According to GLLB-SC, ZrGeHf2O8 (No. 143) (at 8 GPa) has a theoretical band gap of 8.43 eV.
According to LDA, cubic SrSnO3 has a bulk modulus of 173 GPa.
At the GLLB-SC level, AlGaHfMoO8 (No. 8) (+1.2% biaxial strain in the (010) plane) (remark: doubtful) shows a hole mass (harmonic mean over directions) of 8.414 m_e.
According to PBEsol, LiV2O4 (No. 227) has a density of states within about 0.4 eV of the Fermi level of 0.650 states/eV per atom and a spin polarisation near the Fermi level of 63.19 %.
At the r2SCAN level, In4AsSb2P (No. 6) shows a volume of 31.1 Å³/atom.
According to HSE06@PBE, SnGe2SeTe2 (No. 156) (-1.5% biaxial strain in the (0001) plane) has a theoretical smallest direct gap of 0.513 eV.
According to PBE, CaS3 (No. 25) (at 1 GPa) (remark: doubtful: the k-mesh, or the interpolation on it, may be too coarse) has a volume of 21.7 Å³/atom.
Experimentally, unstrained WSe2 (P63/mmc) has a highest zone-centre phonon of 310 cm⁻¹ (resonant Raman scattering). At the PBE+D3(BJ) level, 2H-WSe2 (P63/mmc) (+3% biaxial strain in the (0001) plane) (remark: without LO-TO splitting) shows a top optical phonon of 297 cm-1.
At the WC level, SnC (P63mc) (+1.5% uniaxial strain along [1-100]) shows a volume of 16.5 Å³/atom.
According to AM05, TaNbRu5Ir (No. 25) has a density of states within about 0.2 eV of the Fermi level of 1.024 states/eV per atom.
According to PET-MAD-S 1.6 (machine-learned potential), Nb3V2CN4 (No. 38) (+4.5% biaxial strain in the (010) plane, other dimensions held) has an energy relative to the unstrained cell of 87.29 meV/atom and a mean in-plane stress, positive in tension of 29.21 GPa.
According to PBE, Pb4C3Ge (Amm2) has a volume of 22.7 Å³/atom.
As measured, NiAs2 (Pnnm) has a volume of 16.29 Å³/atom (diffraction). According to SevenNet-l3i5 (machine-learned potential), rammelsbergite (NiAs2) (No. 58) has a volume of 16.7 Å³/atom.
According to PET-MAD-S 1.6+D3(BJ) (machine-learned potential), ordered HfS1.2Se0.8 (No. 164) (P-3m1 order with 10% unlike pairs) has a volume of 23.4 Å³/atom.
At the r2SCAN level, Bi2RuScO6 (No. 123) shows a density of states within about 0.2 eV of the Fermi level of 0.269 states/eV per atom, a spin polarisation near the Fermi level of -67.68 % and a largest spin moment on one atom of 1.078 μB.
According to Tersoff (force field), ordered Ge0.6Si0.4 (No. 160) (-1.6% biaxial strain in the (0001) plane) has an energy relative to the unstrained cell of 6.976 meV/atom and a mean in-plane stress, positive in tension of -3.313 GPa.
At the PBE0@PBE level, BaSr3F8 (Pm-3m) shows a theoretical smallest direct gap of 9.525 eV.
According to PBE, ordered Al0.25Ga0.75P (No. 215) (+1.2% biaxial strain in the (001) plane) has a hole mass (harmonic mean over directions) of 0.227 m_e, an energy relative to the unstrained cell of 2.405 meV/atom and a mean in-plane stress, positive in tension of 1.519 GPa.
According to PET-OMat-S (machine-learned potential), MoRe (R-3m) (at 16 GPa) has an enthalpy relative to the P3m1 structure of -1.49 meV/atom.
At the PET-MAD-S 1.6 (machine-learned potential) level, ScC (No. 225) (on the lattice of NbC) shows a bulk modulus of 226 GPa.
According to LDA, Al6Se5S (No. 8) (remark: doubtful: it includes the strain energy of another functional's geometry) has an energy of formation of -0.72 eV/atom.
According to HSE06@PBE, LiCaP (P-62m) (+1% biaxial strain in the (0001) plane) has a theoretical band gap of 2.34 eV.
According to LDA, tetragonal Mo2B (-2% biaxial strain in the (001) plane) has a density of states within about 0.2 eV of the Fermi level of 0.670 states/eV per atom.
At the PET-OMat-S (machine-learned potential) level, Zn5S3Se2 (R3m) (+2.4% uniaxial strain along [1-100]) shows an energy relative to the unstrained cell of 3.210 meV/atom and a uniaxial stress, positive in tension of 1.979 GPa.